We ran PET-OMat-S (machine-learned potential) on aluminum scandium iron oxide (AlScFe2O6) (R3) (remark: without LO-TO splitting) and found that its ω_max(Γ) is 648 cm-1.
When TaRuCoAl intermetallic (P4mm) (+1.5% biaxial strain parallel to (001), zero out-of-plane strain) is calculated with PET-OMAD-S (machine-learned potential) (remark: without LO-TO splitting), the ω_max(Γ) is 368 cm-1.
When Ba2O6SiTi (Fm-3m) is calculated with rigid-ion Morse (force field) (remark: without LO-TO splitting), the ω_max(Γ) is 775 cm-1.
We ran EAM (force field) on PdFe intermetallic (P4/mmm) (fixed NiFe cell) (remark: without LO-TO splitting) and found that its ω_max(Γ) is 343 cm-1.
We ran GGA-PBE on Zn2SSe (P3m1) (-4.5% biaxial strain in the (0001) plane) (remark: without LO-TO splitting) and found that its ω_max(Γ) is 301 cm-1.
We ran GGA-PBE on Fe3Al (Fm-3m) (remark: without LO-TO splitting) and found that its ω_max(Γ) is 352 cm-1.
We ran GGA-PBEsol on potassium lithium tin nitride (KLiSnN2) (P-4m2) (biaxially strained by +1% in the (100) plane) (remark: without LO-TO splitting) and found that its ω_max(Γ) is 553 cm-1.
We ran LDA on O4SiTi (Cmmm) (biaxially strained by -1.5% in the (001) plane) (remark: without LO-TO splitting) and found that its ω_max(Γ) is 900 cm-1.
When chalcopyrite AgInSe2 (I-42d) is calculated with r2SCAN+D4 (remark: without LO-TO splitting), the ω_max(Γ) is 211 cm-1. As measured, AgInSe2 (I-42d) has a highest zone-centre phonon of 219 cm⁻¹ (single crystal, polarised far-infrared reflectivity at room temperature).
When yttrium scandium aluminum nitride (Y2Sc2AlN5) (C2/m) is calculated with PET-OMAD-S (machine-learned potential) (remark: without LO-TO splitting), the ω_max(Γ) is 666 cm-1.
We ran PBEsol+D3(BJ) on ordered Sn0.5Ge0.5O2 (Cmmm) (biaxially strained by +2% in the (001) plane) (remark: without LO-TO splitting) and found that its ω_max(Γ) is 745 cm-1.
When Heusler AgAuZn2 (biaxially strained by +1.6% in the (001) plane) is calculated with GGA-PBEsol (remark: without LO-TO splitting), the ω_max(Γ) is 158 cm-1.
When HfTaC2 (P4/mmm) is calculated with GGA-PBEsol (remark: without LO-TO splitting), the ω_max(Γ) is 645 cm-1.
When FeB-type SiTi (uniaxial strain ε = +1% along [001]) is calculated with PET-OMat-S (machine-learned potential) (remark: without LO-TO splitting), the ω_max(Γ) is 438 cm-1.
We ran GFN1-xTB (tight binding) on GaAlP2 (P3m1) (at 2 GPa) (remark: without LO-TO splitting) and found that its ω_max(Γ) is 412 cm-1.
When ZrTa2TiSi4 (Pmm2) is calculated with PET-OMAD-S (machine-learned potential) (remark: doubtful: it relaxed to a cell whose proportions differ from the given one's by over 8%; without LO-TO splitting), the ω_max(Γ) is 413 cm-1.
We ran PET-OMAD-S (machine-learned potential) on ordered W0.8Mo0.2 (R-3m) (biaxially strained by -1% in the (0001) plane) (remark: without LO-TO splitting) and found that its ω_max(Γ) is 232 cm-1.
When a nanosheet of C is calculated with GGA-PBEsol (remark: without LO-TO splitting), the ω_max(Γ) is 1588 cm-1.
When AgAl7 intermetallic (Pmmm) is calculated with MACE-MPA-0 (machine-learned potential) (remark: without LO-TO splitting), the ω_max(Γ) is 257 cm-1.
When cesium thallium bismuth fluoride (Cs2TlBiF6) (Fm-3m) is calculated with PET-OMat-S (machine-learned potential) (remark: without LO-TO splitting), the ω_max(Γ) is 440 cm-1.
We ran MACE-MPA-0 (machine-learned potential) on Hf3LaLiO9Pb (P3m1) (remark: without LO-TO splitting) and found that its ω_max(Γ) is 795 cm-1.
When GeSi3 (P21/m) is calculated with GGA-PBE (remark: without LO-TO splitting), the ω_max(Γ) is 487 cm-1. As measured, Si0.75Ge0.25 (diamond-type random alloy, Fd-3m) has a highest zone-centre phonon of 502 cm⁻¹ (film, 300 K, Raman scattering).
When osmium mercury silicide (Os4Hg3Si3) (C2/m) is calculated with PET-MAD-S 1.6 (machine-learned potential) (remark: without LO-TO splitting), the ω_max(Γ) is 463 cm-1.
When WC-type MoN (P-6m2) (+3% biaxial strain in the (0001) plane) is calculated with LDA (remark: without LO-TO splitting), the ω_max(Γ) is 485 cm-1.
We ran PET-OMAD-S (machine-learned potential) on ordered CsBr0.5I0.5 (P4/mmm) (remark: without LO-TO splitting) and found that its ω_max(Γ) is 76 cm-1.
We ran vdW-DF-cx on AuZn2 (I4/mmm) (+0.75% uniaxial strain along [110]) (remark: without LO-TO splitting) and found that its ω_max(Γ) is 221 cm-1.
We ran PET-MAD-S 1.6 (machine-learned potential) on silver tungsten oxide (AgWO3) (Pm-3m) (remark: without LO-TO splitting) and found that its ω_max(Γ) is 622 cm-1.
We ran GGA-PBEsol on wurtzite GaAs (P63mc) (-2% biaxial strain in the (10-10) plane) (remark: without LO-TO splitting) and found that its ω_max(Γ) is 273 cm-1. When GaAs (P63mc) is measured, the highest zone-centre phonon is 267 cm⁻¹ (nanostructure, Raman scattering at room temperature).
When cuprite-type Ag2O is calculated with GGA-PBEsol (remark: without LO-TO splitting), the ω_max(Γ) is 566 cm-1. Measurements on Ag2O (Pn-3m) find a highest zone-centre phonon of 540 cm⁻¹ (powder, 300 K, far-infrared absorption).
When a sheet of SnSe is calculated with PET-OMat-S (machine-learned potential) (remark: without LO-TO splitting), the ω_max(Γ) is 194 cm-1.
When CdSSeZn (P3m1) (+2% biaxial strain parallel to (0001), zero out-of-plane strain) is calculated with Stillinger-Weber (force field) (remark: without LO-TO splitting), the ω_max(Γ) is 407 cm-1.
We ran GGA-PBE on ordered Cd0.5Zn0.5Te (P3m1) (uniaxial strain ε = -3% along [11-20]) (remark: without LO-TO splitting) and found that its ω_max(Γ) is 166 cm-1.